Computed values

With HSEsol, we obtain for substitutional Ge on the Al site (Ge(Al)) (site 2 of 3) in Al₆CuRu₇ (P4/mmm) (doped with 16.7% germanium) a D(E) averaged from about 0.4 eV below to about 0.4 eV above E_F of 0.587 states/eV per atom.

With LDA, we obtain for a neutral vacant Al site (Va(Al)) in AlZr₅C₂ (P6̄m2) (supercell of 32 atoms) a D(E) averaged from about 0.4 eV below to about 0.4 eV above E_F of 0.685 states/eV per atom.

With r2SCAN, we obtain for Mn substituting for Ir in Ir4Cu3O12 (Im-3) (1 in 8) a D(E) averaged from about 0.4 eV below to about 0.4 eV above E_F of 0.529 states/eV per atom, a spin polarisation in the vicinity of the Fermi level of 21.40 % and a largest on-site spin moment of 2.708 μB.

Calculations on Ga substituting for Pt (next to 4 Pd and 8 Pt) in MoPt6Pd (P4/mmm) (1 in 24) with vdW-DF3-opt1 yield a D(E) averaged from about 0.4 eV below to about 0.4 eV above E_F of 0.921 states/eV per atom.

With optPBE-vdW, we obtain for Cu4O3 (I41/amd) a D(E) averaged from about 0.4 eV below to about 0.4 eV above E_F of 0.436 states/eV per atom, a spin polarisation in the vicinity of the Fermi level of 6.85 % and a largest on-site spin moment of 0.274 μB. As measured, Cu4O3 (I41/amd) has an ordered moment of 0.46 μB (single crystal, for Cu, single-crystal neutron diffraction).

Calculations on Li substituting for Ga in MgPd2Ga (P4/mmm) (1 in 8) with HSE06 (remark: doubtful: it relaxed to a cell whose proportions differ from the given one's by over 8%) yield a D(E) averaged from about 0.4 eV below to about 0.4 eV above E_F of 0.316 states/eV per atom.

Calculations on substitutional vanadium on the Ti site in TiScSi (P4/nmm) (1-in-8 replacement) with PBEsol yield a D(E) averaged from about 0.4 eV below to about 0.4 eV above E_F of 0.914 states/eV per atom.

Calculations on Mg₃CaBa₂ (P4/mmm) with HSE06 yield a D(E) averaged from about 0.4 eV below to about 0.4 eV above E_F of 0.788 states/eV per atom.

With HSE06, we obtain for substitutional S on the P site (S(P)) in Ni₄Ca₂PAs₃ (P4̄m2) (1-in-4 replacement) a D(E) averaged from about 0.4 eV below to about 0.4 eV above E_F of 0.411 states/eV per atom.

Calculations on a neutral Al vacancy in Ti2Pd2Au2InAl (P-4m2) (32-atom cell) with HISS (remark: doubtful: the average over energy may be far from the value at the Fermi level itself, and can even change the other way) yield a D(E) averaged from about 0.4 eV below to about 0.4 eV above E_F of 0.421 states/eV per atom.

With MS-PBEl, we obtain for TaMo₂TiSe₈ (Pmm2) a D(E) averaged from about 0.4 eV below to about 0.4 eV above E_F of 0.552 states/eV per atom.

Calculations on a neutral vacant Ni site (Va(Ni)) in Ni₃Co₃ZrGe₆ (P31m) (supercell of 39 atoms) with r2SCAN+rVV10 yield a D(E) averaged from about 0.4 eV below to about 0.4 eV above E_F of 0.567 states/eV per atom.

With HSE12, we obtain for TiZrHfTe₆ (P3m1) a D(E) averaged from about 0.4 eV below to about 0.4 eV above E_F of 0.165 states/eV per atom.

Calculations on In₃Sr₂ (Fdd2) with optB88-vdW yield a D(E) averaged from about 0.4 eV below to about 0.4 eV above E_F of 0.565 states/eV per atom.

Calculations on a neutral Sn-on-Ca antisite defect (Sn(Ca)) (9-fold site) in Sn₂Ca₅Sb (I4/mcm) (supercell of 32 atoms) with HISS yield a D(E) averaged from about 0.4 eV below to about 0.4 eV above E_F of 0.230 states/eV per atom.

Calculations on a neutral vacant Pd site (Va(Pd)) in Pd₃CdO₄ (Pm3̄n) (supercell of 32 atoms) with PBEsol yield a D(E) averaged from about 0.4 eV below to about 0.4 eV above E_F of 0.280 states/eV per atom.

With vdW-DF-cx, we obtain for CuLaMg (P6̄2m) a D(E) averaged from about 0.4 eV below to about 0.4 eV above E_F of 0.900 states/eV per atom.

Calculations on CuY₆Se₃S₂ (C2/m) with HSE06 yield a D(E) averaged from about 0.4 eV below to about 0.4 eV above E_F of 0.322 states/eV per atom.

With optB88-vdW, we obtain for a neutral Bi-on-Ca antisite defect (Bi(Ca)) in BiPd₃Ca (Imma) (supercell of 30 atoms) a D(E) averaged from about 0.4 eV below to about 0.4 eV above E_F of 0.485 states/eV per atom.

With LDA, we obtain for InMg₃O (Pm3̄m) a D(E) averaged from about 0.4 eV below to about 0.4 eV above E_F of 0.307 states/eV per atom.

With PBEsol, we obtain for B2 RuTi a D(E) averaged from about 0.4 eV below to about 0.4 eV above E_F of 0.287 states/eV per atom.

With rVV10, we obtain for Ga substituting for W in NbW2MoS8 (Imm2) (1 in 4) a D(E) averaged from about 0.4 eV below to about 0.4 eV above E_F of 0.531 states/eV per atom.

With PBEsol, we obtain for a neutral Sc vacancy (site 2 of 6) in MgSc3N (P1) (30-atom cell) a D(E) averaged from about 0.4 eV below to about 0.4 eV above E_F of 1.026 states/eV per atom.

With PBEsol, we obtain for a neutral Ti vacancy (next to 3 C and 3 N) in Hf2Ti2CN3 (R3m) (32-atom cell) a D(E) averaged from about 0.4 eV below to about 0.4 eV above E_F of 0.288 states/eV per atom.